DFT (r2SCAN) predicts that Sc4(SO4)5(S2O3) [#1] has an E_form of -2.1 eV/atom.
DFT (r2SCAN) predicts that VO2F (vanadium dioxyfluoride) [#63] has a magnetization M of 0.0 Bohr magnetons per atom.
DFT-PBE predicts that YMnPd2Sb2 [P-4m2] has an E_form of -0.6 eV/atom.
Experimentally, CrN (orthorhombic antiferromagnetic, Pnma) has an ordered moment of 2.36 μB (for Cr, neutron diffraction). DFT (r2SCAN) predicts that CrN (chromium nitride) [#131] has a maximum on-site magnetic moment of 2.15 Bohr magnetons, a saturation magnetisation μ_0M_s of 0.00 T, a modulus of the electron spin polarization P(E_F) of 0.0 % and an energy of the lowest non-ferromagnetic order relative to the ferromagnetic state of -59 meV per magnetic atom.
When SbTeI (C2/m) is measured, the formation enthalpy is -55.9 kJ/mol (at 298 K, by electromotive force measurements). rev-vdW-DF2 predicts that SbTeI (antimony telluroiodide) [#12] has an E_form of -0.2 eV/atom.
DFT (r2SCAN) gives Ba5Ti3O11 [#38] an E_form of -3.3 eV/atom.
hybrid DFT (HSE06) gives Na3MgNbO5 [#15] a theoretical direct band gap of 5.32 eV.
DFT-PBE gives SrRh2As2 [I4/mmm] a crystallographic density D_x of 7.29 g/cc, a crystal binding energy relative to isolated atoms of 4.59 eV/atom and an electronic DOS g(E_F) of 0.70 per eV per atom.
As measured, Cr2Te4O11 (P21/c) has a volume of 14.93 Å³/atom (diffraction). r²SCAN+U gives Cr2Te4O11 [#14] an atomic volume of 15 Å^3/atom.
DFT (r2SCAN) gives Na3As (sodium arsenide) [#225] a G of 15.5 GPa and an elastic modulus of 39 GPa.
DFT (r2SCAN) gives Cr2Th3P2O4 [#139] an atomic volume of 16 Å^3/atom.
DD-RSH-CAM with spin-orbit coupling gives K2Tl4(CO3)3 [#8] a theoretical band gap E_g of 5.4 eV.
DFT (r2SCAN) predicts that HfTaN3 [#63] has a magnetization M of 0.0 Bohr magnetons per atom.
DFT-PBE gives Lu2ScIr2Ga3 [P-6m2] a magnetization M of 0.0 Bohr magnetons per atom.
DFT (r2SCAN) gives SrCu2As4 [#70] a theoretical band gap E_g of 0.0 eV.
In the lab, MnO (cubic, Fm-3m) shows a formation enthalpy of -385.1 kJ/mol (298 K). r²SCAN+U predicts that MnO (manganese(II) oxide) [#38] has an E_form of -1.9 eV/atom.
r²SCAN+rVV10 gives KYZrS4 [#11] an atomic volume of 28 Å^3/atom.
PBEsol against the same mixture predicts that Mg3B4O9 [#15] (compare: mixture) has an E(compound) − E(competing-phase mixture) in PBEsol of 55 meV per atom.
DFT (r2SCAN) predicts that LiIrH8 [#82] has an atomic volume of 9 Å^3/atom.
DFT (r2SCAN) predicts that CdTiO3 (cadmium titanate) [#33] has a magnetization M of 0.0 Bohr magnetons per atom.
As measured, PbClF (P4/nmm) has a formation enthalpy of -534.7 kJ/mol (298 K). r²SCAN+rVV10 gives matlockite (PbClF) [P4/nmm] an E_form of -2.1 eV/atom.
r²SCANh predicts that CaHfO3 (calcium hafnate) [#74] has a magnetization M of 0.0 Bohr magnetons per atom.
DFT (r2SCAN) predicts that MgFeGe2 [#63] has a crystallographic density D_x of 5.99 g/cc, an energy above the lowest-energy combination of other phases of 155 meV per atom, a crystal binding energy relative to isolated atoms of 3.54 eV/atom and an electronic DOS g(E_F) of 0.32 per eV per atom.
In the lab, NaAg(NO2)2 (II, Fdd2) shows a density of 3.26 g/cm³ (298 K). DFT (r2SCAN) gives NaAg(NO2)2 (silver sodium nitrite) [#8] a crystallographic density D_x of 3.39 g/cc, an energy above the lowest-energy combination of other phases of 148 meV per atom and a crystal binding energy relative to isolated atoms of 3.65 eV/atom.
vdW-DF3-opt2 predicts that HoAu6 [#148] (remark: 4f moments left out) has a magnetization M of 0.0 Bohr magnetons per atom.
r²SCAN+U gives LiFeO2 (lithium iron(III) oxide) [#59] an atomic volume of 9 Å^3/atom.
DFT (r2SCAN) gives LaLuO3 [Pnma] a crystallographic density D_x of 8.21 g/cc, an energy above the lowest-energy combination of other phases of -12 meV per atom and a crystal binding energy relative to isolated atoms of 7.14 eV/atom.
r²SCAN+rVV10 gives MnCuP [#216] an atomic volume of 14 Å^3/atom.
DFT-PBE predicts that D1a WNi4 has a crystallographic density D_x of 11.85 g/cc, an energy above the lowest-energy combination of other phases of -19 meV per atom, a crystal binding energy relative to isolated atoms of 5.60 eV/atom and an electronic DOS g(E_F) of 0.97 per eV per atom.
DFT (r2SCAN) gives Ni3Be4 [#148] a theoretical band gap E_g of 0.0 eV.
r²SCAN+U+rVV10 predicts that V2WCl7 [#12] has a magnetization M of 0.0 Bohr magnetons per atom.
hybrid DFT (HSE06) predicts that Li3OF [#63] has a theoretical band gap E_g of 5.8 eV.